{"formula": "rocksalt barium telluride", "case": "(110) face, 12.3 Å slab", "xc": "HSE06", "computed band-gap energy [eV]": 1.94}
{"formula": "InAlSb2", "sg": "R3m", "xc": "HSE06@PBE", "computed band-gap energy [eV]": 1.09}
{"formula": "CsRbIn2Br3F3", "sg": "R3m, No. 160", "xc": "PBEsol", "computed band-gap energy [eV]": 2.39}
{"formula": "InGaAsSb", "sg": "R3m, No. 160", "xc": "r2SCAN+SOC", "computed band-gap energy [eV]": 0.00}
{"formula": "2H-indium arsenide", "case": "(10-10) face, 18.7 Å slab", "measured": "InAs (wurtzite, P63mc): band gap = 0.44 eV (nanostructure, 300 K, polarized photocurrent spectroscopy)", "xc": "PBE", "computed band-gap energy [eV]": 0.34}
{"formula": "CoNiSi4 (cobalt nickel silicide)", "sg": "P4/mmm, No. 123", "case": "(101) face, 9.2 Å slab", "xc": "PBE", "computed band-gap energy [eV]": 0.00}
{"formula": "WAlN2 (tungsten aluminum nitride)", "sg": "P3m1, No. 156", "case": "(11-20) face, 8.9 Å slab", "xc": "rSCAN", "computed band-gap energy [eV]": 0.00}
{"formula": "Sn3GeS5Se3", "case": "2D slab", "xc": "rSCAN", "computed band-gap energy [eV]": 0.94}
{"formula": "Bi2Sb2SeTe5", "sg": "Cm", "xc": "HSE06@PBE", "computed band-gap energy [eV]": 0.33}
{"formula": "Cd6S4TeSe", "sg": "Cm", "xc": "LAK", "computed band-gap energy [eV]": 0.00}
{"formula": "BeZnO2 (beryllium zinc oxide)", "sg": "I-42d, No. 122", "case": "(110) face, 6.1 Å slab", "xc": "LDA", "computed band-gap energy [eV]": 2.72}
{"formula": "beta-gallium oxide", "sg": "C2/m, No. 12", "case": "(100) face, 17.7 Å slab", "measured": "bulk Ga2O3 (β, C2/m): optical gap = 4.7 eV (single crystal, (100) face, UV transmission)", "xc": "HSE06@PBE", "computed band-gap energy [eV]": 4.21}
{"formula": "rhombohedral Bi", "sg": "R-3m", "case": "(11-20) surface, 6.9 Å film", "measured": "bulk Bi (R-3m): smallest direct gap = 0.01 eV (0 K, L-point gap of a semimetal, indirect band overlap)", "xc": "LDA", "computed band-gap energy [eV]": 0.15}
{"formula": "TaNbN2", "sg": "P-3m1", "case": "(10-10) surface, 5.0 Å film", "xc": "WC", "computed band-gap energy [eV]": 0.00}
{"formula": "Li2ClF", "sg": "P4/mmm", "xc": "GW (G0W0 from PBE)", "computed band-gap energy [eV]": 9.78}
{"formula": "SiP", "case": "sheet", "xc": "HSE06", "computed band-gap energy [eV]": 2.65}
{"formula": "Sn2AsPCl2", "sg": "Pm", "case": "sheet, 3 layers", "xc": "PBEsol+D3(BJ)", "remark": "doubtful: so small a gap may close between the k-points", "computed band-gap energy [eV]": 0.02}
{"formula": "RuTe2 (ruthenium ditelluride)", "case": "film with its surfaces parallel to the (010) planes, t ≈ 13 Å, outermost Te atoms replaced with S", "xc": "HSE06", "computed band-gap energy [eV]": 0.66}
{"formula": "InGaP2", "sg": "Pmn21", "measured": "Ga0.5In0.5P (alloy, F-43m): band gap = 1.98 eV", "xc": "PBE0@PBE", "computed band-gap energy [eV]": 2.51}
{"formula": "NaCl-type tin antimonide", "case": "(110) face, 12.9 Å slab", "measured": "bulk SnSb (alloy, R-3m): band gap = 0 eV (metallic, no gap)", "xc": "PBEsol", "computed band-gap energy [eV]": 0.00}
{"formula": "wurtzite CdTe", "sg": "P63mc", "case": "(10-10) surface, 4.0 Å film", "measured": "CdTe (wurtzite, P63mc): band gap = 1.53 eV (nanostructure, micro-photoluminescence)", "xc": "PW91", "computed band-gap energy [eV]": 1.74}
{"formula": "Hg3Zn2CdS3Se3", "sg": "P31m, No. 157", "case": "(10-10) face, 6.2 Å slab", "xc": "r2SCAN+rVV10", "computed band-gap energy [eV]": 2.04}
{"formula": "SnO2 (tin dioxide)", "case": "film with its surfaces parallel to the (100) planes, t ≈ 11 Å, outermost O atoms replaced with Se", "xc": "HSE06", "computed band-gap energy [eV]": 0.00}
{"formula": "InGaPSb", "sg": "Cm, No. 8", "xc": "PBE", "computed band-gap energy [eV]": 0.00}
{"formula": "CsKH6SnO6", "sg": "R3, No. 146", "xc": "PBE0@PBE", "computed band-gap energy [eV]": 5.93}
{"formula": "Mn-Ga-Sn compound MnGaSn", "sg": "P4/nmm, No. 129", "case": "(100) face, 10.1 Å slab", "xc": "LDA", "computed band-gap energy [eV]": 0.00}
{"formula": "Ta-Ti-Ru compound TaTiRu2", "case": "film with its surfaces parallel to the (110) planes, t ≈ 9 Å, outermost Ru atoms replaced with Ni", "xc": "LDA", "computed band-gap energy [eV]": 0.00}
{"formula": "AlGa7N8 (aluminum gallium nitride)", "sg": "F-43m, No. 216", "xc": "HSE06@PBE", "computed band-gap energy [eV]": 3.04}
{"formula": "Ba2HfSi2O8", "sg": "P4bm, No. 100", "xc": "r2SCAN0", "computed band-gap energy [eV]": 7.00}
{"formula": "MgCdSSe", "sg": "P3m1, No. 156", "xc": "PBE0@PBE", "computed band-gap energy [eV]": 2.98}
{"formula": "Ti-Ga compound Ti2Ga", "sg": "P6_3/mmc, No. 194", "case": "(10-10) face, 3.9 Å slab", "xc": "vdW-DF-C09", "computed band-gap energy [eV]": 0.00}
{"formula": "Sr2HfZrN4", "sg": "C2/m", "xc": "PBEsol", "computed band-gap energy [eV]": 0.16}